First-principles data

Calculations on Al2GaB2Sb5 in R3m (-1.5% strain applied along the [0001] axis) with vdW-DF2 yield an average volume per atom of 27.0 Å³/atom. Calculations on GaNaO2 in R-3m ((0001) biaxial strain, ε = +3%) with hybrid DFT (HSE06) yield a calculated minimum vertical band gap of 4.735 eV, a strain energy of 20.65 meV per atom and a ⟨σ∥⟩ (tension positive) of 10.25 GPa. With B1WC, we obtain for MoO2Br2 in Cc a calculated band gap Eg of 2.22 eV. With optB88-vdW, we obtain for Zn3MgTe3Se in Amm2 a hole effective mass (harmonic mean over directions) of 0.227 m₀. Calculations on Mg3Sc2Ru in P4/mmm with DFT (PBEsol) yield a formation energy of -0.27 eV/atom. Calculations on PdGaIn4 in P4/mmm with DFT (PBEsol) yield an average volume per atom of 22.7 Å³/atom. As measured, LaMg3 (Fm-3m) has a volume of 26.29 Å³/atom (diffraction). Calculations on LaMg3 in I4/mmm with vdW-DF-cx yield an average volume per atom of 26.7 Å³/atom. Calculations on Cu2Pd3 in R-3m (P = 8 GPa) with hybrid DFT (HSE06) yield a density of states within about 0.2 eV of the Fermi energy of 0.467 states/eV per atom. Calculations on Zn3BeS2Se2 in Cmm2 ((001)-plane biaxial strain: +1%, cell clamped out of plane) with DFT (PBEsol) (remark: without LO-TO splitting) yield an ω_max(Γ) of 467 cm^-1. With DFT (PBEsol), we obtain for Cd2MgBeTe4 in Cm an effective mass of electrons of 0.12 m₀. Calculations on Al4ZnSi in I41/amd with DFT (r2SCAN) yield an average volume per atom of 17.7 Å³/atom. Calculations on Ti2Hf3Sc in Amm2 with HSE03 yield a density of states within about 0.4 eV of the Fermi energy of 0.687 states/eV per atom, a G_Hill of 62.53 GPa, a Hill-averaged Young's modulus of 155.5 GPa, a maximum zone-centre vibrational frequency of the computational cell of 245.8 cm^-1, an energy of mixing ΔE_mix (reference states: ScTi5 and ScHf5, both in space group P-62m) of 38.13 meV per atom and an isotropic Poisson ratio (VRH) of 0.243.